crystal; symmetry; case; method; mean atomic volume [Å3/atom]; experiment
tetragonal Fe6Co2MnNi; #107; I4mm order with 71% unlike pairs; MEAM (force field); 11.7; -
CaPbP2O8; C2/c; -; r2SCAN-L; 13.2; -
trigonal Lu2AsTe; #164; -; r²SCAN; 25.2; -
monoclinic La2W2C3; #12; -; r²SCAN; 16.5; -
trigonal TaNbVN3; #156; -; GGA-PBEsol; 9.9; -
Cd3ZnS3Te; P3m1; at 2 GPa; GGA-PBEsol; 24.7; -
monoclinic HfZrSn2S8; #12; +2.4% biaxial strain in the (001) plane; SevenNet-l3i5 (machine-learned potential); 25.1; -
hexagonal Co3Cu; #187; -1.6% biaxial strain in the (0001) plane; MEAM (force field); 11.1; -
tetragonal TiAg3; #129; -; EAM (force field); 17.4; -
monoclinic TaAlSi; #11; -; r²SCAN; 15.4; -
tetragonal PbMgSeTe; #99; -; GGA-PBEsol; 27.7; -
cubic TiNbCo4; #216; -; MACE-MPA-0 (machine-learned potential); 12.7; -
trigonal LiYbAg2Sb2; #164; -; r²SCAN; 22.2; -
tetragonal NiCu6Al; #123; -; r²SCAN; 11.6; -
tetragonal Rb2CuAuCl2Br4; #139; at 0.5 GPa; SevenNet-l3i5 (machine-learned potential); 30.6; -
rock-salt NpS; -; -; SevenNet-0 (machine-learned potential); 21.1; -
monoclinic Mn3FePb2F12; #5; -; GGA-PBEsol; 15.2; -
orthorhombic V6Ni3Pt; #38; at 4 GPa; GGA-PBEsol; 12.1; -
tetragonal BaCuPS4; #82; +3% biaxial strain in the (001) plane; HSE; 26.8; -
monoclinic Hg3Bi2S2Cl8; #12; -; SevenNet-l3i5+D3(BJ) (machine-learned potential); 26.7; volume 26.40 Å³/atom (293 K, diffraction)
ZrPdAuIn; F-43m; +2% biaxial strain in the (111) plane; rev-vdW-DF2; 19.0; -
trigonal TlNiInF6; #149; -; SCAN+rVV10; 16.8; -
trigonal Ga4Al4Sb5As3; #156; -; PET-OMat-S (machine-learned potential); 27.6; -
C16H11N3; P-1; -; HSE06+D3; 9.8; volume 9.89 Å³/atom (293 K, diffraction)
tetragonal Ce2PdRh5B2; #139; -; GGA-PBEsol; 14.8; -
tetragonal CaTi2In4; #139; -; HSE; 22.1; -
orthorhombic ZrTe5; #63; -; r2SCAN+D3(BJ); 33.7; -
IrCoCu2Al6; P-3m1; P-3m1 order with 33% unlike pairs; MACE-MPA-0 (machine-learned potential); 14.8; -
trigonal SrTlO6Br; #149; -; optB88-vdW; 15.3; -
In2AlGaSe6; P1; +0.75% uniaxial strain along [001]; r²SCAN; 27.6; -
trigonal MgSnF6; #149; -; HSE; 12.8; -
orthorhombic CaLaGaSn; #38; -; GGA-PBEsol; 28.4; -